Simulation summary

Within PBEsol+DMFT, hexagonal Hf3Ti3CoSb2 (space group P-62m) (on the lattice of Hf3Zr3CoSb2) is found to have a largest lasting moment of a d shell in the paramagnet of 0.297 μB, a largest instantaneous moment of a d shell of 1.699 μB and a mass enhancement of the quasiparticles of 1.254.
Within HSE06, monoclinic CuFeBr2I2 (space group C2) (remark: doubtful) is found to have a mean electron effective mass of 5.59 electron masses.
cubic inverse perovskite Ca3GeO (+2% biaxial strain in the (001) plane) was studied in HSE06, where its theoretical band gap equals 0.38 eV. When Ca3GeO (Imma) is measured, the optical gap is 0.8 eV (from a Tauc plot for a direct gap, at room temperature, by diffuse reflectance, on a pressed powder).
Within r2SCAN, rhombohedral KBa2O6I (space group R-3) (+1.6% uniaxial strain along [11-20]) is found to have a mean electron effective mass of 0.61 electron masses.
Within rVV10, tetragonal Ru2Co2Cu (space group I4mm) (remark: doubtful: it includes the strain energy of another functional's geometry) is found to have a formation energy of 0.24 eV per atom.
Within r2SCAN+rVV10, hexagonal CoNi3 (space group P-6m2) (+1% biaxial strain in the (0001) plane) is found to have a net magnetic moment of 1.03 μB per atom. In experiments on unstrained Co0.25Ni0.75 (alloy, Fm-3m), the saturation moment per atom is 0.89 μB.
rhombohedral Sc4AuAg2In (space group R-3m) was studied in r2SCAN, where its volume equals 20.4 Å³ per atom.
monoclinic BiSbTe3 (space group C2/m) was studied in rev-vdW-DF2, where its density of states within about 0.2 eV of the Fermi level equals 0.039 states/eV per atom.
Within HSE06, cubic LiTiPtGa (space group F-43m) is found to have a volume of 14.1 Å³ per atom.
Within SOGGA, Rb2PdH6 (space group Fm-3m) is found to have a bulk modulus of 15 GPa.
Within LDA, orthorhombic SrAu2GeTe4 (space group I222) is found to have a theoretical band gap of 0.00 eV.
Within r2SCAN, tetragonal TaAgGa2 (space group P4/mmm) (on the lattice of TaCuGa2) is found to have a mean distance to the nearest neighbour of 2.726 Å and a mean distance from the Ag site to its 12 nearest neighbours of 2.743 Å.
trigonal BaPb2Te3 (space group P-3m1) was studied in r2SCAN, where its hole mass (harmonic mean over directions) equals 0.324 m_e, its shear modulus (Hill average) equals 21.60 GPa, its Young's modulus (Hill average) equals 54.47 GPa, its elastic constant C11 equals 64.49 GPa and its elastic constant C12 equals 18.35 GPa.
CuPO3 (space group P42/mnm) was studied in HLE16, where its mean electronic relative permittivity equals 2.491, its long-wavelength refractive index (mean over directions) equals 1.578 and its birefringence (extraordinary less ordinary index) equals 0.131.
Within MACE-MPA-0 (machine-learned potential), tetragonal InGa2AlSb4 (space group I-4) is found to have a shear modulus (Hill average) of 23.35 GPa, a Young's modulus (Hill average) of 60.28 GPa, an elastic constant C11 of 67.60 GPa, an elastic constant C12 of 38.42 GPa, an elastic constant C13 of 38.50 GPa and an elastic constant C33 of 66.09 GPa.
Within r2SCAN, rhombohedral NaFeSb2O6 (space group R3) (remark: not the ground state; doubtful) is found to have a hole mass (harmonic mean over directions) of 3.174 m_e.
trigonal HfTi2S4Se2 (space group P-3m1) was studied in r2SCAN (remark: doubtful: it includes the strain energy of another functional's geometry), where its formation energy equals -1.55 eV per atom.
La3SnN2 (space group I4/mmm) (at 3 GPa) was studied in HSE12s, where its theoretical band gap equals 0.00 eV.
Within r2SCAN, Ag2AlTlS4 (space group I-4) is found to have a volume of 23.3 Å³ per atom.
Within HSE06, hexagonal FeRh3 (space group P6_3/mmc) (on the lattice of NbRh3) is found to have a net magnetic moment of 1.22 μB per atom.
cubic PtS (space group Fm-3m) was studied in HSE06 (remark: doubtful: it includes the strain energy of another functional's geometry), where its formation energy equals 0.01 eV per atom. Experimentally, PtS (P42/mmc) has a formation enthalpy of -20.18 kcal/mol (298 K).
hexagonal AgCu6Ge (space group P-6m2) was studied in SevenNet-l3i5 (machine-learned potential), where its formation energy equals 0.05 eV per atom.
wurtzite-derived Zn2PN3 (-1.2% uniaxial strain along [100]) was studied in HSE06, where its mean electron effective mass equals 0.35 electron masses.
Within PET-OMat-S (machine-learned potential), tetragonal Ta2Ge (space group I4/mmm) (on the lattice of Ta2Sn) is found to have a shear modulus (Hill average) of 58.15 GPa, a Young's modulus (Hill average) of 148.6 GPa, an elastic constant C11 of 187.9 GPa, an elastic constant C12 of 93.90 GPa, an elastic constant C13 of 59.55 GPa and an elastic constant C33 of 200.7 GPa.